| Crystal | Symmetry | System | Functional | Remark | Average volume per atom [Å³/atom] | observed |
|---|---|---|---|---|---|---|
| K2TlPO4 | No. 44 | +0.75% biaxial strain in the (001) plane | r²SCAN | - | 17 | - |
| Mo | Pm-3n | - | EAM (force field) | - | 16 | Mo (Im-3m): volume 15.59 Å³/atom (diffraction) |
| Pt3ZrO | No. 221 | - | MACE-MPA-0 (machine-learned potential) | - | 16 | - |
| ordered InAs0.25Sb0.75 | No. 25 | - | GGA-PBEsol | - | 33 | - |
| Ag3GeF7 | No. 160 | -3% uniaxial strain along [11-20] | GGA-PBEsol | - | 13 | - |
| ordered Zr0.5Ti0.5TaO4 | No. 10 | at 7.5 GPa | GGA-PBEsol | doubtful | 11 | - |
| BeCdSi2As4 | No. 82 | - | GGA-PBEsol | - | 21 | - |
| Cs3Na2Cl3IBr | I-4m2 | - | PET-MAD-S 1.6 (machine-learned potential) | - | 41 | - |